Simulation summary

Task: estimate the DFT (r2SCAN) result for Rh8Ni (I4/mmm).
Answer: lattice constant a 8.001 Å, lattice constant c 3.772 Å, density 12.13 g/cm³, mean distance to the nearest neighbour 2.657 Å and shortest distance between two atoms 2.652 Å

Q: What does PET-OMAD-S (machine-learned potential) give for CuGePSe (R3m)?
A: The energy of formation is -0.16 eV per atom.

Task: estimate the HISS result for a neutral Hf vacancy defect in Ti5Hf2C2N5 (C2/m) (supercell size: 42 atoms).
Answer: density of states within about 0.4 eV of the Fermi level 0.213 states/eV per atom

Q: What does DFT (r2SCAN) give for Ta4W2Mo3(10-10) (P-3m1) (15.6-Å-thick slab)?
A: The work function is 4.05 eV.

Task: estimate the SCAN+rVV10 result for neutral interstitial Rh in BaRhAl6 (P4/mmm) (32-atom simulation cell, with respect to the elemental phases) (remark: doubtful: it includes the strain energy of another functional's geometry).
Answer: defect formation energy -2.06 eV

Task: estimate the DFT (PBEsol) result for Sc3InS (Pm-3m).
Answer: density of states within about 0.4 eV of the Fermi level 0.600 states/eV per atom

Task: estimate the DFT (PBEsol) result for Sn replacing Sb (site 2 of 3) in Al4B2As3Sb3 (Cm) (on 1 of 9 sublattice sites) (remark: doubtful: it relaxed to a cell whose proportions differ from the given one's by over 8%).
Answer: substitution energy 0.61 eV

Q: What does PBEsol+DMFT give for Rb2MgMnF6 (Fm-3m)?
A: The largest lasting moment of a d shell in the paramagnet is 4.918 μB and the largest instantaneous moment of a d shell is 4.926 μB.

Q: What does DFT (PBEsol) give for Zr substituting for Cu in delafossite CuGaO2 (R-3m) (7.69% Zr)?
A: The computed widest gap near the Fermi level is 0.683 eV and the computed gap between filled and empty levels is 0.000 eV.
In the lab, undoped CuGaO2 (R-3m) shows a band gap of 2.55 eV (powder, optical absorption).

Q: What does hybrid DFT (HSE06) give for AgAl (P2_1/m)?
A: The density of states within about 0.2 eV of the Fermi level is 0.217 states/eV per atom.

Task: estimate the DFT (r2SCAN) result for Sn substituting for Sb in NiAs-type CoSb (P63/mmc) (1 in 16).
Answer: substitution energy 0.23 eV

Q: What does DFT (PBEsol) give for As replacing Al in vanadium aluminium carbide MAX phase (P6_3/mmc) (on 1 of 8 sublattice sites)?
A: The lattice constant a is 2.890 Å, the lattice constant c is 12.86 Å, the mean distance from the doped site to its 12 nearest neighbours is 2.771 Å and the change in volume per atom is -0.518 %.

Q: What does PBEsol+DMFT give for Cu2BiO4 (C2/c)?
A: The largest lasting moment of a d shell in the paramagnet is 0.329 μB and the largest instantaneous moment of a d shell is 0.866 μB.

Task: estimate the hybrid DFT (HSE06) result for a (110)-oriented film of HfTiCu (approximately 11 Å thick, with Pd on the outermost Cu sites).
Answer: net moment 0.24 μB per atom

Task: estimate the r2SCAN+rVV10 result for a sheet of AlCl3 (R-3) (3 layers) (remark: doubtful).
Answer: hole mass (harmonic mean over directions) 2.039 m_e

Q: What does B3LYP give for a neutral Be vacancy defect in BeCu2I4 (I-42m) (supercell size: 35 atoms) (remark: doubtful)?
A: The net spin moment of the cell is 2 μB.

Task: estimate the B1WC result for BaBi2Al2O7 (R32).
Answer: computed widest gap near the Fermi level 4.624 eV and computed gap between filled and empty levels 4.624 eV

Q: What does HSE12s give for YScTi2V2Ir4 (C222)?
A: The computed band gap is 0.00 eV.

Task: estimate the DFT (LDA) result for a 2D sheet of CrS2 (chromium disulfide) (R3m) (number of layers: 4) (remark: doubtful).
Answer: electron affinity 5.20 eV

Q: What does MACE-MPA-0 (machine-learned potential) give for Mo substituting for Ti in TiS2 (I41/amd) (1 in 8)?
A: The substitution energy is 2.25 eV.

Q: What does DFT (r2SCAN) give for ScAl3Se4Te2 (C2) (remark: doubtful)?
A: The hole mass (harmonic mean over directions) is 0.393 m_e.

Q: What does HSE06+D3(BJ) give for Mg3Sn5O8 (Pm)?
A: The computed widest gap near the Fermi level is 1.171 eV and the computed gap between filled and empty levels is 1.171 eV.

Q: What does hybrid DFT (HSE06) give for TiIrGe (Pnma)?
A: The density of states within about 0.4 eV of the Fermi level is 0.520 states/eV per atom.

Task: estimate the DFT (PBEsol) result for neutral interstitial Mg in ordered Mg0.2Hg0.8Te (Cm) (30-atom simulation cell, with respect to the elemental phases) (remark: doubtful).
Answer: defect formation energy 0.33 eV

Task: estimate the r2SCAN+SOC result for BaSn5Te6(010) (C2/m) (20.4-Å-thick slab) (remark: doubtful: it includes the strain energy of another functional's geometry).
Answer: surface energy 0.31 J/m²

Task: estimate the hybrid DFT (HSE06) result for In substituting for Ge (3-fold site) in Hf2Ge3SiN8 (Cm) (1 in 6).
Answer: computed widest gap near the Fermi level 2.343 eV, computed gap between filled and empty levels 0.000 eV, net spin moment of the cell 1 μB and largest spin moment on one atom 0.130 μB

Task: estimate the DFT (r2SCAN) result for Si substituting for P (site 2 of 4) in In2GaP2As (Cm) (1 in 12) (remark: doubtful).
Answer: substitution energy 1.94 eV

Task: estimate the optPBE-vdW result for NiIn2Te4 (I-4).
Answer: density of states within about 0.4 eV of the Fermi level 0.741 states/eV per atom

Q: What does optPBE-vdW give for the (11-20) surface of NaLuPo2 (R-3m) (8.8 Å film)?
A: The computed band gap is 1.26 eV.

Q: What does LC-ωPBE give for neutral interstitial Pb in ordered PbSe0.75Te0.25 (Cmmm) (supercell size: 32 atoms)?
A: The computed gap between filled and empty levels is 3.633 eV.

Task: estimate the vdW-DF-cx result for CdSiAsP (I2_12_12_1).
Answer: hole mass (harmonic mean over directions) 0.199 m_e

Q: What does PBEsol+SOC give for UCrO4(001) (P2_1/c) (10.7-Å-thick slab)?
A: The surface energy is 1.02 J/m².